Calculated properties

We ran r2SCAN meta-GGA on tetragonal BaRhGa [P4/nmm] and found that its bulk modulus K is 25 GPa.

When rhombohedral YGaF6 [R-3] is calculated with GGA-PBEsol, the bulk modulus K is 9 GPa.

When Ca2GeSiN4 [I-4] is calculated with GGA-PBEsol, the bulk modulus K is 131 GPa.

We ran PET-OMAD-S (machine-learned potential) on cubic Ti6In2O [Fm-3m] and found that its bulk modulus K is 126 GPa.

We ran MACE-MPA-0 (machine-learned potential) on monoclinic Na2BiSbSe4 [P2/m] and found that its bulk modulus K is 33 GPa.

We ran GGA-PBEsol on hexagonal TiPtCu [P-6m2] and found that its bulk modulus K is 197 GPa.

We ran PET-OMAD-S (machine-learned potential) on cubic Sc4Ru3Ir [Im-3m] and found that its bulk modulus K is 147 GPa.

We ran MACE-MPA-0 (machine-learned potential) on hexagonal TlAgS [P-6m2] and found that its bulk modulus K is 38 GPa.

When ScVO4 (zircon, I41/amd) is measured, the bulk modulus is 178 GPa (300 K, high-pressure powder XRD). When scheelite-type ScVO4 is calculated with GGA-PBEsol, the bulk modulus K is 172 GPa.

We ran SevenNet-l3i5 (machine-learned potential) on tetragonal ScZrZn [P4/nmm] and found that its bulk modulus K is 84 GPa.

When Li2CdSiS2Te2 [Fmm2] is calculated with GGA-PBEsol, the bulk modulus K is 34 GPa.

When tetragonal Sr3Ga2O6 [I4/mmm] is calculated with PET-MAD-S 1.6+D3(BJ) (machine-learned potential), the bulk modulus K is 125 GPa.

When triclinic PbHg2MgTe3S [P1] is calculated with PET-MAD-S 1.6 (machine-learned potential), the bulk modulus K is 23 GPa.

When tetragonal Ti4CdAg [P4/mmm] is calculated with MACE-MPA-0 (machine-learned potential), the bulk modulus K is 107 GPa.

When tetragonal BaScPt2Zn [I-4m2] is calculated with SevenNet-0 (machine-learned potential), the bulk modulus K is 66 GPa.

We ran MACE-MPA-0 (machine-learned potential) on orthorhombic Ca2NiPdIn4 [Amm2] and found that its bulk modulus K is 52 GPa.

When monoclinic W7Ru [C2/m] is calculated with GGA-PBEsol, the bulk modulus K is 322 GPa.

We ran PET-OMat-S+D3(BJ) (machine-learned potential) on rhombohedral Na2PtI6 [R-3] and found that its bulk modulus K is 18 GPa.

We ran PET-OMAD-S (machine-learned potential) on ZrMoN2 [P-6] and found that its bulk modulus K is 266 GPa.

When rhombohedral CsYIn2I6 [R3] is calculated with PET-OMat-S (machine-learned potential), the bulk modulus K is 9 GPa.

We ran SevenNet-l3i5 (machine-learned potential) on tetragonal Mo2NbSi2 [P4/mbm] and found that its bulk modulus K is 213 GPa.

When rhombohedral Sb2S2Se [R3m] is calculated with rev-vdW-DF2, the bulk modulus K is 37 GPa.

When Rb2NaAlH6 [Fm-3m] is calculated with GGA-PBEsol, the bulk modulus K is 28 GPa.

We ran MACE-MPA-0 (machine-learned potential) on tetragonal Ti4RhPd [P4/mmm] and found that its bulk modulus K is 172 GPa.

We ran GGA-PBEsol on tetragonal Au2AgZn [P4/mmm] and found that its bulk modulus K is 144 GPa.

We ran SevenNet-l3i5+D3(BJ) (machine-learned potential) on triclinic BiSbNb2O8 [P-1] and found that its bulk modulus K is 69 GPa.

When tetragonal Rh2PtInB [P4/mmm] is calculated with GGA-PBEsol, the bulk modulus K is 218 GPa.

We ran MACE-MPA-0 (machine-learned potential) on monoclinic AgGaSe2O8 [C2/m] and found that its bulk modulus K is 41 GPa.

Experiment gives Au (Fm-3m) a bulk modulus of 173.2 GPa (300 K). When cubic Au [Fm-3m] is calculated with GGA-PBEsol, the bulk modulus K is 175 GPa.

When BeZnSnSiP4 [I-4] is calculated with PET-MAD-S 1.6 (machine-learned potential), the bulk modulus K is 79 GPa.

We ran PET-MAD-S 1.6 (machine-learned potential) on cubic Zr3ZnC [Pm-3m] and found that its bulk modulus K is 141 GPa.

When cubic RuGaGe [F-43m] is calculated with HSE06 hybrid DFT, the bulk modulus K is 145 GPa.